Lattice constant a, by material and method

PbGeTeO6 (P312)
- calculated, DFT (r2SCAN): 5.102 Å
- calculated, hybrid DFT (HSE06): 5.09 Å
- experiment: 5.089 Å (powder, X-ray diffraction)
- experiment: 5.088 Å (trigonal layered, ordered Ge/Te octahedra, powder X-ray diffraction)

MgGd2Ge2 (P4/mbm)
- calculated, PBE+U: 7.342 Å
- calculated, DFT-PBE: 7.348 Å
- calculated, DFT-PBEsol: 7.254 Å
- experiment: 7.29 Å (X-ray diffraction)

GdFe2Ge2 (I4/mmm)
- calculated, DFT-PBE: 4.023 Å
- calculated, DFT-PBEsol: 3.985 Å
- experiment: 3.989 Å (ThCr2Si2 type, powder, X-ray diffraction)
- experiment: 3.986 Å (ThCr2Si2 type, powder, X-ray diffraction)

klockmannite CuSe (P63/mmc)
- calculated, DFT (LDA): 3.909 Å
- calculated, r²SCAN+D3: 3.961 Å
- calculated, DFT (r2SCAN): 3.987 Å
- calculated, hybrid DFT (HSE06): 4.023 Å
- calculated, DFT-PBE: 4.03 Å
- experiment: 3.938 Å (klockmannite)

CaZn2P2 (P-3m1)
- calculated, vdW-DF-cx: 3.997 Å
- calculated, DFT (r2SCAN): 4.013 Å
- calculated, DFT-PBEsol: 3.986 Å
- calculated, DFT-PBE: 4.042 Å
- calculated, PBE0: 4.036 Å
- experiment: 4.038 Å (trigonal P-3m1 Zintl phase, powder X-ray diffraction refinement)

Sr2Fe2OS2F2 (I4/mmm)
- calculated, DFT (r2SCAN): 4.018 Å
- calculated, DFT-PBE: 4.031 Å
- calculated, DFT-PBEsol: 3.916 Å
- experiment: 4.036 Å (tetragonal layered oxychalcogenide, 300 K, neutron powder diffraction)

YPo (Fm-3m)
- calculated, DFT-PBEsol: 6.25 Å
- calculated, DFT (r2SCAN): 6.336 Å
- experiment: 6.251 Å (X-ray diffraction)

Li2SrSnS4 (I-42m)
- calculated, DFT-PBEsol: 6.649 Å
- experiment: 6.659 Å (tetragonal)

B2 ScRh (Pm-3m)
- calculated, DFT-PBEsol: 3.187 Å
- calculated, PBE0: 3.206 Å
- calculated, DFT (r2SCAN): 3.211 Å
- calculated, hybrid DFT (HSE06): 3.205 Å
- calculated, DFT-PBE: 3.229 Å
- experiment: 3.206 Å (experimental lattice constant quoted from earlier work)
- experiment: 3.204 Å (CsCl type)

cubic PrO2
- calculated, DFT-PBEsol: 5.357 Å
- experiment: 5.392 Å (fluorite, 298 K)
- experiment: 5.41 Å (C1, cubic)
- experiment: 5.36 Å (fluorite)

LaVO3 (Pm-3m)
- calculated, DFT-PBEsol: 3.839 Å
- experiment: 3.91 Å (perovskite)

MgIn3 (Pm-3m)
- calculated, DFT (r2SCAN): 4.593 Å
- calculated, DFT-PBEsol: 4.568 Å
- calculated, DFT (LDA): 4.51 Å
- calculated, DFT-PBE: 4.662 Å
- experiment: 4.6 Å (L1_2 (AuCu3 type))